SrHo2CuO5 (Pnma): calculated and measured properties

Volume. Calculations give 13.03 Å³/atom with DFT-r2SCAN and 13.05 Å³/atom with r²SCAN+U. Experiment gives 13.27 Å³/atom (diffraction).